Calculated properties

Within DFT (PBE), a sheet of Tl2ClI (+1.5% biaxial strain in its plane) (remark: without LO-TO splitting) is found to have a maximum zone-center phonon frequency (no LO-TO splitting) of 143 1/cm.
NbLaSr2O6 in I4/m was studied in MACE-MPA-0 (machine-learned potential) (remark: without LO-TO splitting), where its maximum zone-center phonon frequency (no LO-TO splitting) equals 743 1/cm.
Within PET-MAD-S 1.6 (machine-learned potential), ordered PbSe0.5Te0.5 in R-3m (2 GPa) (remark: without LO-TO splitting) is found to have a maximum zone-center phonon frequency (no LO-TO splitting) of 127 1/cm.
RuVO3 in R3c was studied in SevenNet-l3i5 (machine-learned potential) (remark: doubtful: it relaxed to a cell whose proportions differ from the given one's by over 8%; without LO-TO splitting), where its maximum zone-center phonon frequency (no LO-TO splitting) equals 561 1/cm.
rubidium graphite (RbC8) in P6/mmm was studied in PET-MAD-S 1.6 (machine-learned potential) (remark: without LO-TO splitting), where its maximum zone-center phonon frequency (no LO-TO splitting) equals 1104 1/cm. Experiment gives RbC8 (Fddd) a highest zone-centre phonon of 1490 cm⁻¹ (4 K, Raman).
A sheet of TaSbBr was studied in r2SCAN meta-GGA (remark: without LO-TO splitting), where its maximum zone-center phonon frequency (no LO-TO splitting) equals 225 1/cm.
α-Ti in P63/mmc was studied in DFT-LDA (remark: without LO-TO splitting), where its maximum zone-center phonon frequency (no LO-TO splitting) equals 210 1/cm.
chalcopyrite AgAlSe2 in I-42d (on the lattice of AgGaSe2) was studied in MACE-MPA-0 (machine-learned potential) (remark: without LO-TO splitting), where its maximum zone-center phonon frequency (no LO-TO splitting) equals 335 1/cm.